PBEsol run on monoclinic Cd2As2O7 (cadmium diarsenate) (space group C2/c) finished: atomic volume = 13.7 Å^3/atom [experimental value: Cd2As2O7 (C2/m): volume = 13.55 Å³/atom (293 K, diffraction)]
HSE06 run on cubic KPN2 (space group Fd-3m) finished: atomic volume = 12.7 Å^3/atom